Simulation summary

According to DFT (r2SCAN), CsCl-type FeAl has a magnetic moment of 0.39 μB/atom. According to DFT-PBEsol, Ni3Co3Al2 (space group P-6m2, no. 187) (on the lattice of Ir3Co3Al2) has a magnetic moment of 0.58 μB/atom. According to DFT-PBEsol, GdFeCoGe2 (space group I-4m2, no. 119) has a magnetic moment of 1.41 μB/atom. At the DFT-PBEsol level, post-perovskite CaRhO3 shows a magnetic moment of 0.19 μB/atom. According to DFT-PBE, In4TiAlAs5P (space group Cm, no. 8) has a magnetic moment of 0.08 μB/atom. At the revTPSS level, Li2Cr3SeO8 (space group R-3m) shows a magnetic moment of 0.57 μB/atom. According to DFT-PBE, CoFe (space group C2/m, no. 12) (+4.5% uniaxial strain along [010], other dimensions held) has a magnetic moment of 2.20 μB/atom. In experiments on unstrained CoFe (Pm-3m), the saturation moment per atom is 2.4 μB (nearly complete atomic order). At the r2SCANh level, La2FeBiO6 (space group R-3, no. 148) (remark: not the ground state) shows a magnetic moment of 0.50 μB/atom. At the hybrid DFT (HSE06) level, CrGe2Se3 (space group Immm, no. 71) shows a magnetic moment of 0.67 μB/atom. At the DFT-PBEsol level, ilmenite-type MnSnO3 (-2.25% biaxial strain in the (0001) plane) shows a magnetic moment of 0.00 μB/atom. According to DFT-PBEsol, a freestanding sheet of HfVSe4 (+1% uniaxial strain along a shortest lattice vector) has a magnetic moment of 0.19 μB/atom. According to DFT-PBE, Fe2CoPd (space group P4/mmm) has a magnetic moment of 1.93 μB/atom. At the DFT (LDA) level, CdMnSe2 (space group Cm, no. 8) (+2.25% uniaxial strain along [001], other dimensions held) shows a magnetic moment of 0.00 μB/atom. According to DFT-PBE, Au3Fe (space group C2/m, no. 12) has a magnetic moment of 0.77 μB/atom. Measurements on Au3Fe (alloy, Fm-3m) find a saturation moment per atom of 0.725 μB. At the DFT (r2SCAN) level, CrNO4 (space group Cmcm, no. 63) shows a magnetic moment of 0.17 μB/atom. At the DFT (r2SCAN) level, Ru8SiGe3 (space group P-6m2, no. 187) shows a magnetic moment of 0.45 μB/atom. At the DFT (LDA) level, VSnS3Se (space group P3m1, no. 156) shows a magnetic moment of 0.18 μB/atom. According to optB86b-vdW, CoPt2Al (space group P3m1) (at 10 GPa) has a magnetic moment of 0.29 μB/atom. According to DFT (r2SCAN), Ba3NiGaO6 (space group R-3c, no. 167) has a magnetic moment of 0.09 μB/atom. According to DFT-PBEsol, Mn3Fe3Ge2 (space group P-6m2, no. 187) (-4.5% uniaxial strain along [0001]) has a magnetic moment of 1.28 μB/atom. According to DFT-PBEsol, Rb4CuPBr3 (space group P-6m2) (at 1 GPa) has a magnetic moment of 0.02 μB/atom. According to DFT-PBEsol, CaMnBi2 (space group P4/nmm) (-2% biaxial strain in the (110) plane) has a magnetic moment of 0.00 μB/atom. According to DFT-PBEsol, Ti4CrAlN2 (space group P-6m2, no. 187) (-0.5% uniaxial strain along [0001]) has a magnetic moment of 0.28 μB/atom. At the DFT-PBE level, SrSbFeMnO6 (space group R3, no. 146) shows a magnetic moment of 0.80 μB/atom.